Simulation summary

Calculations on Ta₃Ru₃AgAl (Pmm2, #25) with r²SCAN+SOC yield a volume of 16 Å³/atom.
With LAK, we obtain for Cr₃In (Pm3̄n, #223) a volume of 14 Å³/atom.
Calculations on Y₂CrNiGe₄ (Amm2, #38) with vdW-DF2 (remark: not the ground state) yield a volume of 21 Å³/atom.
Calculations on Ir₃Al (I4/mcm, #140) (at 10 GPa) with LAK yield a volume of 14 Å³/atom.
Calculations on V2MoO8 (Cmm2) (+0.75% uniaxial strain along [100]) with PET-MAD-S 1.6 (machine-learned potential) yield a volume of 13 Å³/atom. Measurements on unstrained V2MoO8 (Cmm2) find a volume of 13.18 Å³/atom (diffraction).
Calculations on Ir₄Al₅ (P1̄, #2) with GGA-PBEsol (remark: doubtful: it relaxed to a cell whose proportions differ from the given one's by over 8%) yield a volume of 14 Å³/atom.
With WC, we obtain for AsSeF (P6₃mc, #186) a volume of 19 Å³/atom.
With r²SCAN, we obtain for Ta₃FePd (Cmme, #67) a volume of 16 Å³/atom.
With PET-OMat-S (machine-learned potential), we obtain for Ba₄PtAu (C2/m, #12) a volume of 49 Å³/atom.
With PET-OMat-S (machine-learned potential), we obtain for Ti₂Cr₂N₃ (I4/mmm, #139) a volume of 10 Å³/atom.
Calculations on Bi₃SbV₄O₁₆ (P2, #3) (-1.6% (100) biaxial strain) with PET-OMat-S (machine-learned potential) yield a volume of 14 Å³/atom.
With HSE06+D3, we obtain for C6HCl2N3O6 (C2) (at 1.5 GPa) a volume of 13 Å³/atom.
With GGA-PBEsol, we obtain for Ca₃ScNSb₂ (Immm, #71) (uniaxial strain ∥ [010]: +0.5%) a volume of 24 Å³/atom.
With r²SCAN, we obtain for IrCo₁₁ (P6̄2m, #189) a volume of 11 Å³/atom.
With MACE-MPA-0+D3(BJ) (machine-learned potential), we obtain for C₃H₅N₃O₈ (Cmc2₁, #36) (at 8 GPa) a volume of 8 Å³/atom. Measurements on C3H5N3O8 (Cmc21) at ambient pressure find a volume of 10.48 Å³/atom (293 K, diffraction).
With r²SCAN, we obtain for cubic GeS (Fm3̄m, #225) a volume of 20 Å³/atom. In experiments on GeS (Pnma), the volume is 20.48 Å³/atom (diffraction).
Calculations on Zr₂MnCu (Immm, #71) with SG4 yield a volume of 16 Å³/atom.
Calculations on ordered W₀.₇₅Mo₀.₂₅N (Pmm2, #25) with r²SCAN yield a volume of 10 Å³/atom.
Calculations on C6H10N4O (P-1) with PET-OMAD-S+D3(BJ) (machine-learned potential) yield a volume of 10 Å³/atom. As measured, it has a volume of 10.34 Å³/atom (123 K, diffraction).
Calculations on Ga2O3 (Pbcn) with MACE-MPA-0 (machine-learned potential) yield a volume of 10 Å³/atom. Experiment gives Ga2O3 (C2/m) a volume of 10.44 Å³/atom (273 K, diffraction).
Calculations on K3NaNb4O12 (Im-3m) (-2.4% biaxial strain in the (111) plane) with GGA-PBEsol yield a volume of 12 Å³/atom.
Calculations on Ta2WMo6 (C2/m) (+1% uniaxial strain along [001]) with EAM (force field) yield a volume of 16 Å³/atom.
Calculations on NbMo₂S₃Se₃ (P3m1, #156) with GFN1-xTB (tight binding) (remark: doubtful: it relaxed to a cell whose proportions differ from the given one's by over 8%) yield a volume of 18 Å³/atom.
Calculations on CsLaCdTe3 (Cmcm) (+1.5% uniaxial strain along [100]) with PET-OMat-S (machine-learned potential) yield a volume of 42 Å³/atom. Experiment gives unstrained CsLaCdTe3 (Cmcm) a volume of 39.28 Å³/atom (293 K, diffraction).